Calculated properties

| formula | space group | case | functional | remark | volume [Å³/atom] | lab value |
|---|---|---|---|---|---|---|
| H4GeNCl3 | R3, rhombohedral | at p = 1 GPa | PBEsol+D3(BJ) | - | 15.2 | - |
| Ta3NbV2N6 | P-6, hexagonal | - | PET-OMAD-S (machine-learned potential) | - | 10.5 | - |
| Ba2RuCdO6 | C2/m, monoclinic | - | SevenNet-l3i5 (machine-learned potential) | - | 14.9 | - |
| Cu2ZnSiS2Te2 | C2 | -1.5% biaxial strain in the (001) plane | PET-MAD-S 1.6 (machine-learned potential) | - | 21.5 | - |
| Mo3Pt2Cu3 | P-4m2 | - | DFT-r2SCAN | - | 14.1 | - |
| TiRhPtAu | Pmmm, orthorhombic | - | DFT-HSE06 | - | 15.0 | - |
| CoWF6 | R-3 | - | HSE12s | - | 14.2 | - |
| Ba4MgZn3Al2 | Cm, monoclinic | - | r2SCAN+SOC | - | 31.3 | - |
| antiperovskite Mg3NBi | - | at p = 10 GPa | DFT-PBEsol | - | 15.3 | - |
| Sb2Ti4O11 | C2/m, monoclinic | - | DFT-HSE06 | - | 12.0 | - |
| zirconium trisulfide | P2_1/m, monoclinic | ε_[100] = +2.25%, uniaxial | HSE06+D3(BJ) | - | 20.0 | - |
| AlHfZn | I4mm, tetragonal | - | OFR2 | - | 16.6 | - |
| LaScO2Te | I4mm | - | DFT (LDA) | - | 18.2 | - |
| B3P2Sb | Imm2 | at 4 GPa | MS-B86bl | - | 13.3 | - |
| TaCo2B2 | I4/mmm, tetragonal | (110) plane strained biaxially by -1.5% | DFT-PBEsol | - | 9.2 | - |
| Mg5Y | P4/mmm, tetragonal | - | DFT-HSE06 | - | 24.4 | - |
| CaAl2P2 | R-3m, rhombohedral | - | DFT (LDA) | - | 20.4 | - |
| AsTe2 | P-3m1 | - | DFT-PBEsol | - | 27.0 | - |
| Mg2ZnCdO4 | I-4, tetragonal | - | DFT-PBEsol | - | 12.8 | - |
| TaMn4Ru | F-43m | -1% biaxial strain in the (111) plane | DFT-HSE06 | - | 11.9 | - |
| TaMoCN | Pmm2, orthorhombic | - | r2SCAN+SOC | - | 10.6 | - |
| InGa2B2N5 | R3m, rhombohedral | at p = 1.5 GPa | DFT-PBEsol | - | 9.8 | - |
| In2Ga2S3Se | P3m1, trigonal | at p = 3 GPa | HSE06+D3(BJ) | - | 22.2 | - |
| Cr4N | Cmmm | - | HISS | doubtful: it relaxed to a cell whose proportions differ from the given one's by over 8% | 10.1 | - |
| LiRh2Ge | Fm-3m, cubic | - | PET-OMat-S (machine-learned potential) | - | 12.9 | - |
| Sr2Zn3Al | Cm, monoclinic | - | r2SCAN+SOC | - | 24.1 | - |
| AgAsO3 | C2/m | - | DFT (LDA) | - | 11.8 | AgAsO3 (Pca21): volume = 13.57 Å³/atom (diffraction) |
| rhodium | P6_3/mmc, hexagonal | (0001) plane strained biaxially by -2% | vdW-DF2 | - | 14.9 | unstrained Rh (Fm-3m): volume = 13.75 Å³/atom (diffraction) |
| W2Co3Al | Cmmm, orthorhombic | (001) plane strained biaxially by -3.6% | r2SCAN+SOC | - | 11.9 | - |
| Pb3CdS2Se2 | R3m, rhombohedral | - | PET-OMAD-S (machine-learned potential) | - | 25.4 | - |
| chromium disilicide | Fddd, orthorhombic | - | DFT-PBEsol | - | 11.6 | CrSi2 (P6422): volume = 12.02 Å³/atom (diffraction) |
| Ga4Sb3P | P-43m | - | MS-PBEl | - | 26.6 | - |